Calculated properties

a (110)-oriented Mn2CoNi surface (P4/mmm, No. 123) (4.0 Å thick layer) was studied in GGA-PBEsol, where its density of states within about 0.2 eV of the Fermi level equals 1.222 states/eV per atom, its spin polarisation near the Fermi level equals 35.33 % and its largest spin moment on one atom equals 3.305 μB. TaMoS4 (Pm) was studied in optB88-vdW, where its calculated band gap equals 0.0 eV. The (11-20) surface of PbSbAsO6 (P312) (10.4 Å film) was studied in HSE06@PBE, where its calculated band gap equals 3.8 eV. As measured, bulk MgO (magnesia, Fm-3m) has a band gap of 7.8 eV. Within HSE03, a (10-10)-oriented wurtzite magnesia surface (P63mc, No. 186) (8.6 Å thick layer) is found to have a calculated smallest direct gap of 4.220 eV. Within PET-OMat-S (machine-learned potential), Te substituting for Sb in Ga3PAsSb (P3m1) (1 in 4) is found to have a substitution energy of -0.2 eV. Within HSE06@PBE, the (100) surface of In2Al3P4As (Imm2) (4.0 Å film) is found to have a calculated smallest direct gap of 2.745 eV. Within GGA-PBEsol, a (11-20)-oriented ordered Ga0.75Al0.25As surface (P3m1, No. 156) (8.1 Å thick layer) (remark: doubtful: it includes the strain energy of another functional's geometry) is found to have a surface energy of 0.6 J/m2. Within BLYP, a (110)-oriented antifluorite lithium sulphide surface (Fm-3m, No. 225) (4.0 Å thick layer) (remark: doubtful: it includes the strain energy of another functional's geometry) is found to have a surface energy of 0.4 J/m2. In the lab, bulk Fe (Im-3m) shows a band gap of 0 eV (a metal, no gap). Within GGA-PBE, a (001)-oriented iron surface (Fd-3m, No. 227) (6.1 Å thick layer) is found to have a calculated band gap of 0.0 eV. Within SevenNet-0 (machine-learned potential), Ge4SnSiN8 (P1, No. 1) is found to have a formation energy of -0.1 eV/atom. Within MACE-MPA-0 (machine-learned potential), an isolated sheet of TiCrCl6 (R3, No. 146) (1-layer) (remark: doubtful: it includes the strain energy of another functional's geometry) is found to have a formation energy of -1.5 eV/atom. Within MS2, ScAlGa2O6 (Cm) (remark: doubtful: it includes the strain energy of another functional's geometry) is found to have an energy of mixing from ScGa3O6 and ScAl3O6 in the Cm structure of -10.42 meV/atom. Within MACE-MPA-0+D3(BJ) (machine-learned potential), S-site Br in In2Ga2SSe3 (P3m1, No. 156) (1 out of 4) is found to have a substitution energy of 0.0 eV. Within GGA-PBE, BaSrHf2O6 (I-42m) is found to have a lattice constant a of 5.862 Å, a lattice constant c of 8.376 Å, a density of 7.823 g/cm³, a mean distance to the nearest neighbour of 2.225 Å and a mean distance from Hf to its 6 nearest neighbours of 2.094 Å. Within GGA-PBEsol, calcium cyanamide (R-3m, No. 166) is found to have a calculated smallest direct gap of 4.296 eV. Within SevenNet-l3i5 (machine-learned potential), W3Ge2Si4 (C2/m, No. 12) is found to have a volume of 14 Å³/atom. Within GGA-PBEsol, a (100)-oriented Ga2NP surface (Pmn21, No. 31) (7.0 Å thick layer) is found to have an ionization potential of 5.6 eV. Within r2SCAN meta-GGA, NiAlF5 (C2/m, No. 12) (remark: doubtful) is found to have a calculated widest gap near the Fermi level of 3.212 eV. Within GGA-PBEsol, a neutral P vacancy in In4P3N (P-43m) (32-atom cell, from the pure elements) (remark: doubtful: it includes the strain energy of another functional's geometry) is found to have a formation energy of 1.9 eV. ordered CdS0.5Se0.5 (P3m1, No. 156) was studied in MACE-MPA-0 (machine-learned potential), where its volume equals 28 Å³/atom. Te-site Bi in Mo2S2SeTe (P3m1, No. 156) (1 out of 4) was studied in vdW-DF-C09, where its substitution energy equals 1.2 eV. Within GGA-PBEsol, Mg-site Li (site 4 of 4) in magnesium sulphide (P63mc, No. 186) (1 out of 24) (remark: doubtful: the moment doesn't fit the electron count, so bands are partly filled on this k-mesh) is found to have a net spin moment of the cell of 0.742 μB and a largest spin moment on one atom of 0.104 μB. Within GGA-PBE, a (110)-oriented δ-titanium dihydride surface (10.9 Å thick layer) is found to have a surface energy of 1.6 J/m2. Neutral Li in an interstitial position in In2GaAlO6 (P-6m2, No. 187) (30 atoms per supercell, pure elements as reference) was studied in PBEsol+D3(BJ) (remark: doubtful: it includes the strain energy of another functional's geometry), where its formation energy equals 0.1 eV.